At the r²SCAN level, Fe5 Ni7 (Cmmm, orthorhombic) shows a longitudinal speed of sound in a polycrystal of 5.726 km/s, a transverse speed of sound in a polycrystal of 2.710 km/s and an elastic Debye temperature of 407.1 K. At the r²SCAN level, Rh3 W1 (Pm-3m, cubic) shows a longitudinal speed of sound in a polycrystal of 6.082 km/s, a transverse speed of sound in a polycrystal of 3.414 km/s and an elastic Debye temperature of 468.4 K. At the PET-OMat-S (machine-learned potential) level, TbCo4Au (F-43m) shows a longitudinal speed of sound in a polycrystal of 4.208 km/s, a transverse speed of sound in a polycrystal of 2.070 km/s and an elastic Debye temperature of 284.3 K. According to PET-OMat-S (machine-learned potential), B1 LiH has a longitudinal speed of sound in a polycrystal of 10.52 km/s, a transverse speed of sound in a polycrystal of 6.963 km/s and an elastic Debye temperature of 1135 K. Experimentally, it has a longitudinal speed of sound of 10.15 km/s (polycrystal, 298 K, 7Li isotope, Voigt average of single-crystal constants, ultrasound), a transverse speed of sound of 7.18 km/s (polycrystal, 298 K, 6Li isotope, ultrasound) and a Debye temperature of 1083 K (300 K, from elastic constants, from ultrasonic elastic constants).